First-principles data

When B3N2P (space group I-4m2, no. 119) (-0.75% biaxial strain in the (110) plane) is calculated with PET-MAD-S 1.6 (machine-learned potential), the E_strain is 1.753 meV atom⁻¹ and the avg. in-plane stress (+ = tension) is -4.922 GPa. We ran PBEsol on AlGaBaSe4 (space group P4/nbm, no. 125) (-0.75% biaxial strain in the (001) plane) (remark: without LO-TO splitting) and found that its top zone-centre optical mode is 390 cm^-1. When HfZn6O8 (space group Fm-3m, no. 225) is calculated with MACE-MPA-0 (machine-learned potential), the longitudinal sound speed in the polycrystalline material is 5.438 km s⁻¹, the speed of sound (shear waves, polycrystal) is 2.581 km s⁻¹ and the θ_D from the mean sound velocity is 386.8 K. We ran r2SCAN on CdSnBiSb (space group Cm) and found that its atomic volume is 36.9 Å3/atom. We ran HSE03 on AlTlBi2 (space group I-42d) and found that its atomic volume is 36.3 Å3/atom. When Ba2ScAsS5O (space group I4mm) is calculated with r2SCAN, the formation energy from the elements is -1.61 eV per atom. When gallium mononitride (+2.4% uniaxial strain along [1-100]) is calculated with PBEsol (remark: without LO-TO splitting), the top zone-centre optical mode is 670 cm^-1. In the lab, unstrained GaN (P63mc) shows a highest zone-centre phonon of 692 cm⁻¹ (300 K, inelastic x-ray scattering). When Cs2SeCl4Br2 (space group I4/mmm, no. 139) is calculated with HISS (remark: without LO-TO splitting), the top zone-centre optical mode is 284 cm^-1.